Computed values

C20H16Br2 (P-1), at 1.5 GPa / rVV10 / average volume per atom 9.4 Å³ per atom; vs measured: C20H16Br2 (P-1) at ambient pressure: volume = 10.60 Å³/atom (133 K, diffraction)
CoNi2Zn (P4/mmm) / WC / average volume per atom 11.0 Å³ per atom
MnRh<sub>2</sub>WO<sub>8</sub> (Cmmm, #65), under biaxial strain of -2.4% in the (100) plane / PET-OMat-S (machine-learned potential) / average volume per atom 10.8 Å³ per atom
ZrGaAl2 (P4/mmm) / r2SCAN meta-GGA / average volume per atom 16.9 Å³ per atom